First-principles data

zinc silicon nitride (R3m), (0001) in-plane biaxial strain of -3%
functional: GGA-PBEsol
lattice constant a: 2.964 Å
unit-cell edge length c: 15.73 Å
density: 5.058 g/cm³
average nearest-neighbour interatomic distance: 1.759 Å
d_min(N–first shell): 1.641 Å
d_max from N to its first coordination shell: 2.073 Å

rubidium (Im-3m)
functional: GGA-PBEsol
lattice constant a: 5.565 Å
density: 1.647 g/cm³
average nearest-neighbour interatomic distance: 4.820 Å
mean interatomic distance between rubidium and its 8 nearest neighbouring atoms: 4.820 Å
lab value: a = 5.7 Å (bcc), density 1.53 g/cm³ (cubic)

TiP-type zirconium monoarsenide (P6_3/mmc), (0001) in-plane biaxial strain of +3.6%
functional: GGA-PBEsol
lattice constant a: 3.917 Å
unit-cell edge length c: 12.42 Å
density: 6.685 g/cm³
average nearest-neighbour interatomic distance: 2.712 Å
d_min(Zr–first shell): 2.679 Å
d_max from Zr to its first coordination shell: 2.811 Å
lab value: unstrained ZrAs (hexagonal, P63/mmc): a = 3.8, c = 12.87 Å

MgZnO2 (P-6m2), +1% uniaxial strain along [1-100]
functional: GGA-PBEsol
lattice constant a: 3.492 Å
unit-cell edge length c: 4.273 Å
density: 4.513 g/cm³
average nearest-neighbour interatomic distance: 2.008 Å
d_min(Zn–first shell): 2.008 Å
d_max from Zn to its first coordination shell: 2.137 Å

ordered Ge0.75Si0.25 (P-4m2), (001) in-plane biaxial strain of +1.5%
functional: r2SCAN meta-GGA
lattice constant a: 4.027 Å
unit-cell edge length c: 5.542 Å
density: 4.544 g/cm³
average nearest-neighbour interatomic distance: 2.435 Å
d_min(Ge–first shell): 2.426 Å
d_max from Ge to its first coordination shell: 2.463 Å

GaBP2 (P-4m2), (001) in-plane biaxial strain of +2%
functional: GGA-PBEsol
lattice constant a: 3.542 Å
unit-cell edge length c: 5.068 Å
density: 3.721 g/cm³
average nearest-neighbour interatomic distance: 2.125 Å
d_min(B–first shell): 2.065 Å
d_max from B to its first coordination shell: 2.065 Å

VMoC (I-4m2)
functional: GGA-PBEsol
lattice constant a: 4.155 Å
unit-cell edge length c: 8.065 Å
density: 7.582 g/cm³
average nearest-neighbour interatomic distance: 1.994 Å

bcc sodium
functional: GGA-PBEsol
remark: doubtful
lattice constant a: 4.172 Å
average nearest-neighbour interatomic distance: 3.613 Å
d_min(Na–first shell): 3.613 Å
d_max from Na to its first coordination shell: 3.613 Å
lab value: a = 4.25 Å

B1 sodium fluoride, at 6 GPa
functional: GGA-PBEsol
lattice constant a: 4.482 Å
density: 3.098 g/cm³
average nearest-neighbour interatomic distance: 2.241 Å
d_min(Na–first shell): 2.241 Å
d_max from Na to its first coordination shell: 2.241 Å
volume change: -9.178 %
lab value: NaF (rock salt, Fm-3m) at ambient pressure: a = 4.624 Å; NaF (villiaumite, Fm-3m) at ambient pressure: density 2.8021 g/cm³ (X-ray)

rock salt rubidium fluoride (Fm-3m)
functional: GGA-PBEsol
lattice constant a: 5.609 Å
density: 3.933 g/cm³
average nearest-neighbour interatomic distance: 2.804 Å
mean interatomic distance between rubidium and its 6 nearest neighbouring atoms: 2.804 Å
lab value: a = 5.64 Å (cF8), density 3.86 g/cm³ (halite type)

C15 HfW2 (Fd-3m)
functional: GGA-PBEsol
lattice constant a: 7.542 Å
density: 16.91 g/cm³
average nearest-neighbour interatomic distance: 2.820 Å
d_min(Hf–first shell): 3.127 Å
d_max from Hf to its first coordination shell: 3.266 Å
lab value: a = 7.556 Å (MgCu2 type), density 17.03 g/cm³ (Cu2Mg type)

alpha-germanium telluride (R3m), (0001) in-plane biaxial strain of -1%
functional: r2SCAN meta-GGA
lattice constant a: 4.145 Å
unit-cell edge length c: 11.17 Å
density: 6.003 g/cm³
average nearest-neighbour interatomic distance: 2.800 Å
d_min(Te–first shell): 2.800 Å
d_max from Te to its first coordination shell: 3.297 Å
lab value: unstrained GeTe (R3m): a = 4.16, c = 10.677 Å (powder XRD), density 6.14 g/cm³

B2NP (Amm2), -3% [100] uniaxial strain
functional: PBE+D3(BJ)
lattice constant a: 2.785 Å
b lattice parameter: 3.266 Å
unit-cell edge length c: 9.014 Å
density: 2.698 g/cm³
average nearest-neighbour interatomic distance: 1.547 Å
d_min(P–first shell): 1.825 Å

Ga3NP2 (I-4m2), (001) in-plane biaxial strain of -0.75%
functional: GGA-PBEsol
lattice constant a: 3.613 Å
unit-cell edge length c: 15.33 Å
density: 4.733 g/cm³
average nearest-neighbour interatomic distance: 2.178 Å
d_min(N–first shell): 2.059 Å
d_max from N to its first coordination shell: 2.059 Å

barium (Im-3m), at 4.5 GPa
functional: GGA-PBEsol
lattice constant a: 4.371 Å
density: 5.460 g/cm³
average nearest-neighbour interatomic distance: 3.786 Å
d_min(Ba–first shell): 3.786 Å
d_max from Ba to its first coordination shell: 3.786 Å
volume change: -28.05 %
lab value: Ba (Im-3m) at ambient pressure: density 3.62 g/cm³ (298 K); Ba (bcc, Im-3m) at ambient pressure: a = 5.019 Å (293 K)

TaWMo2 (P2/m)
functional: GGA-PBEsol
lattice constant a: 2.757 Å
b lattice parameter: 4.455 Å
unit-cell edge length c: 5.258 Å
density: 14.53 g/cm³
average nearest-neighbour interatomic distance: 2.731 Å
cell angle beta (conventional cell): 99.94 deg

MoSiC2 (R3m)
functional: r2SCAN meta-GGA
lattice constant a: 3.105 Å
unit-cell edge length c: 16.68 Å
density: 5.295 g/cm³
average nearest-neighbour interatomic distance: 1.929 Å

hcp Mg (P63/mmc)
functional: GGA-PBEsol
lattice constant a: 3.177 Å
unit-cell edge length c: 5.155 Å
density: 1.792 g/cm³
average nearest-neighbour interatomic distance: 3.163 Å
lab value: a = 3.21, c = 5.21 Å (cph), density 1.738 g/cm³ (hcp, 293 K)

NaCl-type tin arsenide
functional: GGA-PBEsol
lattice constant a: 5.712 Å
density: 6.900 g/cm³
average nearest-neighbour interatomic distance: 2.856 Å
d_min(Sn–first shell): 2.856 Å
d_max from Sn to its first coordination shell: 2.856 Å
lab value: a = 5.69 Å (NaCl type (B1))

β-brass (CuZn) (Pm-3m)
functional: GGA-PBEsol
lattice constant a: 2.909 Å
density: 8.693 g/cm³
average nearest-neighbour interatomic distance: 2.520 Å
d_min(Zn–first shell): 2.520 Å
d_max from Zn to its first coordination shell: 2.520 Å
lab value: a = 2.94 Å (β-brass, CsCl type, 298 K), density 8.32 g/cm³ (zhanghengite, calculated from X-ray cell)

InAl2PAs2 (I-4m2), (001) in-plane biaxial strain of +0.75%
functional: GGA-PBEsol
lattice constant a: 4.092 Å
unit-cell edge length c: 17.05 Å
density: 4.066 g/cm³
average nearest-neighbour interatomic distance: 2.462 Å
d_min(Al–first shell): 2.417 Å
d_max from Al to its first coordination shell: 2.460 Å

NaCl-type cesium bromide
functional: GGA-PBEsol
lattice constant a: 7.200 Å
density: 3.787 g/cm³
average nearest-neighbour interatomic distance: 3.600 Å
mean interatomic distance between cesium and its 6 nearest neighbouring atoms: 3.600 Å
lab value: a = 7.23 Å (β, rock-salt); CsBr (CsCl structure, Pm-3m): density 4.45 g/cm³ (293 K, X-ray)

TlBiS2 (R-3m)
functional: GGA-PBEsol
lattice constant a: 4.085 Å
unit-cell edge length c: 21.69 Å
density: 7.588 g/cm³
average nearest-neighbour interatomic distance: 2.904 Å
lab value: a = 4.15 Å (rhombohedral, hexagonal axes)

rock salt scandium nitride (Fm-3m)
functional: GGA-PBEsol
lattice constant a: 4.466 Å
density: 4.397 g/cm³
average nearest-neighbour interatomic distance: 2.233 Å
d_min(N–first shell): 2.233 Å
d_max from N to its first coordination shell: 2.233 Å
lab value: a = 4.44 Å (diffraction), density 4.21 g/cm³ (B1)

NaInO2 (R-3m), -1.5% uniaxial strain along [0001]
functional: GGA-PBEsol
lattice constant a: 3.246 Å
unit-cell edge length c: 16.15 Å
density: 5.739 g/cm³
average nearest-neighbour interatomic distance: 2.257 Å
d_min(In–first shell): 2.202 Å
d_max from In to its first coordination shell: 2.202 Å
lab value: unstrained NaInO2 (CsCl2I type, R-3m): a = 3.235, c = 16.35 Å

wurtzite ZnS (P63mc)
functional: GGA-PBEsol
lattice constant a: 3.783 Å
unit-cell edge length c: 6.211 Å
density: 4.203 g/cm³
average nearest-neighbour interatomic distance: 2.320 Å
d_min(S–first shell): 2.320 Å
d_max from S to its first coordination shell: 2.324 Å
lab value: a = 3.822, c = 6.26 Å (wurtzite, 300 K), density 4.09 g/cm³ (wurtzite 2H, X-ray density)

famatinite Cu3SbS4, at 12 GPa
functional: GGA-PBEsol
lattice constant a: 5.145 Å
unit-cell edge length c: 10.23 Å
density: 5.402 g/cm³
average nearest-neighbour interatomic distance: 2.202 Å
d_min(S–first shell): 2.176 Å
d_max from S to its first coordination shell: 2.380 Å
lab value: Cu3SbS4 (I-42m) at ambient pressure: a = 5.38 Å (298 K); Cu3SbS4 (famatinite, I-42m) at ambient pressure: density 4.57 g/cm³

yuanjiangite (AuSn)
functional: GGA-PBEsol
lattice constant a: 4.336 Å
unit-cell edge length c: 5.534 Å
density: 11.63 g/cm³
average nearest-neighbour interatomic distance: 2.814 Å
d_min(Au–first shell): 2.767 Å
d_max from Au to its first coordination shell: 2.860 Å
lab value: a = 4.323, c = 5.517 Å (δ), density 11.6 g/cm³ (NiAs type)

δ-hafnium nitride
functional: GGA-PBEsol
lattice constant a: 4.497 Å
density: 14.06 g/cm³
average nearest-neighbour interatomic distance: 2.249 Å
mean interatomic distance between hafnium and its 6 nearest neighbouring atoms: 2.249 Å
lab value: a = 4.525 Å, density 13.94 g/cm³ (fcc)

AlB2N3 (I-4m2), -1.6% biaxial strain in the (001) plane
functional: GGA-PBEsol
lattice constant a: 2.664 Å
unit-cell edge length c: 12.03 Å
density: 3.527 g/cm³
average nearest-neighbour interatomic distance: 1.632 Å
d_min(B–first shell): 1.592 Å
d_max from B to its first coordination shell: 1.603 Å

SrGaSnH (P3m1), +1.5% [0001] uniaxial strain
functional: r2SCAN meta-GGA
lattice constant a: 4.441 Å
unit-cell edge length c: 5.241 Å
density: 5.140 g/cm³
average nearest-neighbour interatomic distance: 2.178 Å
d_min(Sr–first shell): 2.592 Å
d_max from Sr to its first coordination shell: 2.592 Å
lab value: unstrained SrGaSnH (P3m1): a = 4.483, c = 5.191 Å (diffraction)

ordered W0.25Mo0.75 (P4/mmm)
functional: GGA-PBEsol
lattice constant a: 3.136 Å
unit-cell edge length c: 6.273 Å
density: 12.70 g/cm³
average nearest-neighbour interatomic distance: 2.715 Å